DFT results

formula & symmetry & case & theory & result & experiment \\
\hline
Y$_3$In$_4$Al$_2$ & No. 12 & - & optPBE-vdW & density of states within about 0.2 eV of the Fermi level 0.419 states/eV per atom & - \\
ScAgZn$_2$ & No. 225 & - & WC & density of states within about 0.2 eV of the Fermi level 0.363 states/eV per atom; mean Fermi velocity 6.004 10⁵ m/s & - \\
I$_2$Br & No. 5 & uniaxial [100] strain of -1% & PBEsol+D3(BJ) & mean electron effective mass 0.73 electron masses & - \\
MgAuSb & No. 216 & (001)-plane biaxial strain: +2%, cell clamped out of plane & HSE & calculated band gap 0.0 eV & - \\
URuGa & No. 189 & uniaxial [0001] strain of +0.75% & PET-OMat-S (machine-learned potential) & energy relative to the unstrained cell 0.385 meV/atom; uniaxial stress, positive in tension 0.932 GPa & - \\
CoNiW$_2$P$_4$ & No. 164 & under 3 GPa & LAK & density of states within about 0.2 eV of the Fermi level 0.297 states/eV per atom & - \\
Mo2Zr2S5Te3 & P3m1 & on the lattice of Mo2W2S5Te3 & r2SCAN+rVV10 & density of states within about 0.4 eV of the Fermi level 0.314 states/eV per atom; spin polarisation near the Fermi level 12.36 %; shear modulus (Hill average) 25.15 GPa; Young's modulus (Hill average) 67.30 GPa; elastic constant C11 165.6 GPa; elastic constant C12 90.73 GPa & - \\
Pb$_3$Sb$_2$O$_8$ & No. 12 & (001)-plane biaxial strain: +3%, cell clamped out of plane & rev-vdW-DF2 & calculated band gap 1.7 eV & - \\
La4Ru4AlGa & C2 & -2.4% biaxial strain in the (100) plane & r2SCAN+SOC & density of states within about 0.2 eV of the Fermi level 0.522 states/eV per atom & - \\
SrPbSSe & No. 160 & - & r²SCAN & lowest optical phonon at the zone centre (negative if imaginary) 50.90 cm⁻¹ & - \\
cubic calcium stannate & - & - & WC & volume 13 Å³ per atom & volume = 10.97 Å³/atom (diffraction) \\
Cu2Sb-type MnAlGe & P4/nmm & -2.25% biaxial strain in the (001) plane, other dimensions held & HSE & density of states within about 0.2 eV of the Fermi level 0.344 states/eV per atom; spin polarisation near the Fermi level -19.31 %; largest spin moment on one atom 3.128 μB & unstrained MnAlGe (P4/nmm): ordered moment = 1.4 μB (powder, for Mn, neutron diffraction) \\